crystal & space group & case & theory & remark & result & experiment \\
\hline
stannite Cu2ZnGeS4 & I-42m & Ni substituting for Zn, 1 in 4 & optB88-vdW & doubtful: the moment doesn't fit the electron count, so bands are partly filled on this k-mesh & computed largest gap near E$_F$ 0.402 eV; computed HOMO-LUMO gap 0.000 eV & undoped Cu2ZnGeS4 (stannite, I-42m): band gap = 2.25 eV (300 K, direct) \\
SiGe & Pmm2, orthorhombic & phosphorus substitutional on silicon (site 3 of 5), 1 out of 16 & LDA & - & computed largest gap near E$_F$ 0.355 eV; computed HOMO-LUMO gap 0.000 eV & Si0.5Ge0.5 (alloy, amorphous): optical gap = 1.43 eV (film, hydrogenated a-Si,Ge:H, about 50 at.% Ge, magnetron sputtered, Tauc plot) \\
Li$_4$CaSb$_2$ & R$\bar{3}$m, rhombohedral & - & SCAN0 & - & computed largest gap near E$_F$ 2.210 eV; computed HOMO-LUMO gap 2.210 eV & - \\
Sr$_2$CuO$_2$Cl & R$\bar{3}$m, rhombohedral & neutral strontium interstitial, supercell size: 24 atoms & HSE06 & - & computed largest gap near E$_F$ 2.570 eV; computed HOMO-LUMO gap 2.570 eV & - \\
SnS$_2$ & I4$_1$/amd, tetragonal & sodium substitutional on tin, 1 out of 8 & HSE06 & doubtful: the run may have ended in a false, metastable or unconverged electronic or spin state & computed largest gap near E$_F$ 1.333 eV; computed HOMO-LUMO gap 0.000 eV; net magnetic moment of the simulation cell (spin only) 0.000 Bohr magnetons; largest single-site spin moment (m$_{max}$) 0.000 Bohr magnetons & undoped SnS2 (2H polytype, hexagonal layered, P-3m1): band gap = 2.25 eV (single crystal, 300 K, FTIR optical absorption) \\
YAP (YAlO$_3$) & - & palladium substitutional on aluminum, dopant: Pd, 25% & r2SCAN & - & computed largest gap near E$_F$ 3.080 eV; computed HOMO-LUMO gap 1.061 eV & - \\
double perovskite Pb$_2$CoTeO$_6$ & C2/m, monoclinic & chromium substitutional on cobalt, 1 out of 4 & HSE06 & doubtful: the moment doesn't fit the electron count, so bands are partly filled on this k-mesh & computed largest gap near E$_F$ 2.532 eV; computed HOMO-LUMO gap 0.000 eV; net magnetic moment of the simulation cell (spin only) 12.75 Bohr magnetons; largest single-site spin moment (m$_{max}$) 2.944 Bohr magnetons & - \\
chalcopyrite ZnSnP2 & I-42d & Br substituting for P, 12.5% Br & r2SCAN & - & computed largest gap near E$_F$ 0.301 eV; computed HOMO-LUMO gap 0.301 eV & undoped ZnSnP2 (I-42d): band gap = 1.45 eV (298 K) \\
InGa$_3$S$_4$ & R3m, rhombohedral & neutral indium monovacancy, supercell size: 32 atoms & HSE06+D3(BJ) & doubtful & computed largest gap near E$_F$ 0.286 eV; net magnetic moment of the simulation cell (spin only) 1 Bohr magnetons & - \\
Cs$_2$AuSb & Cmcm, orthorhombic & arsenic substitutional on antimony, 1 out of 8 & HSE06 & - & computed largest gap near E$_F$ 1.673 eV; computed HOMO-LUMO gap 1.673 eV & - \\
Pb$_6$S$_2$SeTe$_3$ & C2/m, monoclinic & neutral sulfur monovacancy, supercell size: 36 atoms & HSE06 & - & computed largest gap near E$_F$ 0.326 eV; computed HOMO-LUMO gap 0.288 eV & - \\
OsSbTe & P2$_1$/c, monoclinic & neutral osmium monovacancy, supercell size: 36 atoms & HSE06 & - & computed largest gap near E$_F$ 0.398 eV; computed HOMO-LUMO gap 0.000 eV & - \\